DFT results

When GeSi7 (#38) is calculated with DFT (PBEsol), the calculated band gap is 0.39 eV.

We ran RPBE on Re2Pb (#139) and found that its calculated band gap is 0.00 eV.

When cubic barium zirconate (#221) (input structure: Amm2 (No. 38)) is calculated with HSE06@PBE, the calculated band gap is 5.05 eV. Experimentally, BaZrO3 (Pm-3m) has a band gap of 5.0 eV (perovskite, powder, optical spectroscopy).

We ran rSCAN on CdZn2S3 (P3m1) and found that its calculated band gap is 1.80 eV.

We ran LAK on GeSb2S2Te2 (Cm) (remark: doubtful: the gap is so narrow that the bands may be crossed or inverted) and found that its calculated band gap is 0.05 eV.

We ran r2SCAN meta-GGA on In5P2As3 (Imm2) (+1% biaxial strain in the (010) plane) and found that its calculated band gap is 0.31 eV. In experiments on In5P2As3 (alloy, F-43m), the band gap is 0.79 eV (film, 77 K, photoluminescence).

We ran WC on a 2D form of tungsten ditelluride (uniaxial strain of +3% parallel to the shortest primitive vector) and found that its calculated band gap is 1.07 eV.

We ran DFT-LDA on antifluorite magnesium germanide (#225) and found that its calculated band gap is 0.26 eV. In experiments on it, the band gap is 0.57 eV.

We ran DFT-LDA on Pb2ZrNbO6 (#225) and found that its calculated band gap is 0.00 eV.

We ran HSE06 hybrid DFT on YIn2N3 (#164) and found that its calculated band gap is 1.74 eV.

When Ga5P4As (R3m) (+4.5% shear strain between [0001] and [1-100]) is calculated with DFT (PBE), the calculated band gap is 1.03 eV. Experiment gives unstrained GaP0.8As0.2 (alloy, F-43m) a band gap of 2.06 eV (polycrystal, indirect, photovoltaic and luminescence).

When lutetium tantalate (#7) is calculated with DFT (PBEsol), the calculated band gap is 3.54 eV.

We ran B3LYP on SiGe (#11) and found that its calculated band gap is 1.74 eV. Measurements on Si0.5Ge0.5 (alloy, amorphous) find an optical gap of 1.43 eV (film, hydrogenated a-Si,Ge:H, about 50 at.% Ge, magnetron sputtered, Tauc plot).

When ScIn3O6 (#146) is calculated with DFT-LDA, the calculated band gap is 1.83 eV.

We ran DFT (PBE) on Fe5Si3 (#193) ((0001) plane strained biaxially by +2%) and found that its calculated band gap is 0.00 eV. In experiments on unstrained Fe5Si3 (P63/mcm), the band gap is 0 eV (metallic, no gap).

When TlGeBrI2 (#8) is calculated with PBEsol0, the calculated band gap is 1.92 eV.

When MgSr2TeO6 (#123) (ordered, space group P4/mmm, 67% unlike pairs) is calculated with optB88-vdW, the calculated band gap is 1.01 eV.

When HfTiO4 (P-4m2) is calculated with r2SCAN meta-GGA, the calculated band gap is 2.77 eV. As measured, HfTiO4 (orthorhombic, Pbcn) has an optical gap of 3.42 eV (film, annealed, indirect allowed transition, XPS Hf:Ti 0.38:0.62, optical absorption).

When HfWTi2O8 (#8) is calculated with DFT (PBE), the calculated band gap is 0.00 eV.

When KSrCO3F (P-6m2) (+3% biaxial strain in the (11-20) plane, other dimensions held) is calculated with PBE0@PBE, the calculated band gap is 6.39 eV. Experiment gives unstrained KSrCO3F (P-6m2) an optical gap of 6.36 eV (single crystal, UV transmission cut-off wavelength).

We ran DFT (PBE) on BaPbSn2O6 (#44) and found that its calculated band gap is 1.25 eV.

We ran HSE06@PBE on In2SeS (#8) and found that its calculated band gap is 1.11 eV.

We ran DFT (PBE) on CoPtCu (#156) (at the lattice parameters of CoNiCu) and found that its calculated band gap is 0.00 eV.

We ran HSE06@PBE on a sheet of CaSn3O4 (+3% biaxial strain in its plane) and found that its calculated band gap is 2.86 eV.

We ran PBE+D3(BJ) on BiSbTe3 (#160) (shear strain of +1.5% between the [11-20] and [1-100] directions) (remark: doubtful: the gap is so narrow that the bands may be crossed or inverted) and found that its calculated band gap is 0.08 eV.

When Mg2SnGeO6 (#8) ((100) biaxial strain, ε∥ = +1.6%, ε⊥ = 0) is calculated with DFT (PBEsol), the calculated band gap is 0.29 eV.

We ran DFT (PBEsol) on RhPt (#123) ((110) plane strained biaxially by +0.8%) and found that its calculated band gap is 0.00 eV.

We ran r2SCAN meta-GGA on KCNTe (#57) and found that its calculated band gap is 3.17 eV.

We ran optB88-vdW on Co2NiSi6 (#164) (shear strain of +3.6% between the [1-100] and [11-20] directions) and found that its calculated band gap is 0.00 eV.

When KSrLaWO6 (#216) is calculated with GW (G0W0 from PBE), the calculated band gap is 3.76 eV.

When h-boron nitride ((0001) plane strained biaxially by +2%) is calculated with DFT (PBE), the calculated band gap is 3.27 eV. When unstrained BN (hexagonal, P63/mmc) is measured, the band gap is 6.4 eV (approximate).

When Ga4TeSeS2 (#156) is calculated with PBE+D3(BJ), the calculated band gap is 0.43 eV.